Sc$_6$Se$_5$S (P$\bar{6}$2m, #189) by r2SCAN → atomic volume 20.2 Å^3/atom
2H-GaAs by bond-order (force field) → atomic volume 22.7 Å^3/atom; vs measured: GaAs (F-43m): volume 22.59 Å³/atom (diffraction)
AuSn (Pnma) by HSE06 → atomic volume 21.8 Å^3/atom; vs measured: AuSn (P63/mmc): volume 22.35 Å³/atom (diffraction)
KAgO2 (C2/c) by AM05 → atomic volume 20.2 Å^3/atom
Pt$_3$Pd$_3$Ag$_3$In$_2$Si (Cmm2, #35) by PET-OMat-S (machine-learned potential) → atomic volume 16.8 Å^3/atom
Pt$_2$Se$_3$Te (P3m1, #156) by optPBE-vdW → atomic volume 23.0 Å^3/atom
RbGeSbBr$_6$ (P312, #149), +1% strain applied along the [0001] axis by MS-B86bl → atomic volume 42.3 Å^3/atom
CsLiMgS$_2$ (C2/m, #12) by r²SCAN+rVV10 → atomic volume 24.7 Å^3/atom
Nb2PtAu (P4/mmm) by r²SCAN-L → atomic volume 17.0 Å^3/atom
Ta$_2$GeC (P6$_3$/mmc, #194) by PBEsol → atomic volume 13.9 Å^3/atom
CuSiS$_3$ (Pmma, #51) by r²SCAN+D3(BJ) → atomic volume 20.2 Å^3/atom
CaCu$_2$Sn$_2$ (C2/m, #12), -0.5% strain applied along the [001] axis by PBEsol → atomic volume 20.6 Å^3/atom